{"compound": "GaAl₃N₃Sb", "space_group": "#8", "method": "GGA-PBEsol", "DOS within ~0.2 eV of EF [states/eV per atom]": 0.266}
{"compound": "SnPt₄Se₁₀", "space_group": "#12", "system": "at a pressure of 3 GPa", "method": "rev-vdW-DF2", "DOS within ~0.4 eV of EF [states/eV per atom]": 0.253}
{"compound": "Cu4I3Cl", "space_group": "P-43m", "system": "-1% biaxial strain in the (001) plane", "method": "GGA-PBEsol", "hole effective mass (harmonic mean over directions) [mₑ]": 0.446, "strain energy Es [meV per atom]": 0.770, "average of the two in-plane principal stresses (tension taken as positive) [GPa]": -0.441}
{"compound": "IrGe", "space_group": "#14", "method": "PET-OMat-S (machine-learned potential)", "cell volume per atom [A^3/atom]": 15.6, "measured": "IrGe (Pnma): volume 15.37 Å³/atom (diffraction)"}
{"compound": "HgB2C8N8", "space_group": "P-3m1", "method": "rev-vdW-DF2", "density ρ [g/cm^3]": 2.272, "average distance from each atom to its closest neighbor [angstrom]": 1.269, "cell parameter a [angstrom]": 7.842, "length of lattice vector c [angstrom]": 5.905, "average of the 6 shortest interatomic distances from the Hg site [angstrom]": 2.379, "measured": "a = 7.817, c = 6.017 Å"}
{"compound": "PtSn2Nb2S10", "space_group": "P-3m1", "method": "r2SCAN+D3(BJ)", "DOS within ~0.4 eV of EF [states/eV per atom]": 0.258}
{"compound": "ZrNbW", "space_group": "#74", "method": "PET-OMAD-S (machine-learned potential)", "remark": "without LO-TO splitting", "highest-frequency Γ mode without LO–TO splitting [cm^-1]": 285}
{"compound": "Pd8AgAu", "space_group": "P2/m", "system": "on the lattice of Cu8AgAu", "method": "r²SCAN", "Debye characteristic temperature from elastic data [K]": 350.6}